Computed values

F8IO2Sb (P21/c), under 8 GPa pressure
functional: r2SCAN+D3(BJ)-ATM
cell volume per atom: 11.1 Å³ per atom
expt.: F8IO2Sb (P21/c) at ambient pressure: volume = 14.60 Å³/atom (diffraction)

AlAu6La2 (P-3m1), under uniaxial strain of +1.6% in the [0001] direction
functional: r2SCAN
cell volume per atom: 21.7 Å³ per atom

HfSe8Si3 (C2/m)
functional: SevenNet-l3i5 (machine-learned potential)
cell volume per atom: 22.7 Å³ per atom

HgSn2Te5Zn2 (R3m)
functional: PBEsol
cell volume per atom: 34.3 Å³ per atom

Ga2NP (Pmma)
functional: rev-vdW-DF2
remark: doubtful: the cells may differ in a second way, such as a distortion that only some of them made, so their differences needn't come from the stated change
cell volume per atom: 16.0 Å³ per atom

B2CNi2Y (I4/mmm)
functional: r2SCAN
cell volume per atom: 10.7 Å³ per atom

C14H12N2O4 (P-1), under biaxial strain of +0.8% in the (001) plane
functional: HSE06+D3
cell volume per atom: 9.5 Å³ per atom
expt.: unstrained C14H12N2O4 (P-1): volume = 9.71 Å³/atom (173 K, diffraction)

BiInNi3Pd (P-6m2)
functional: LDA
cell volume per atom: 14.8 Å³ per atom

GaNiO6Si2 (R3), ordering with R3 symmetry, 46% of pairs unlike
functional: PBEsol
cell volume per atom: 9.0 Å³ per atom

ReIr3 (P63/mmc)
functional: PBEsol
cell volume per atom: 14.1 Å³ per atom

Li4LuSc3Te8 (C2/m)
functional: PBEsol
cell volume per atom: 25.1 Å³ per atom

Ga2In2SSe5 (P-3m1)
functional: r2SCAN+D3(BJ)
cell volume per atom: 23.5 Å³ per atom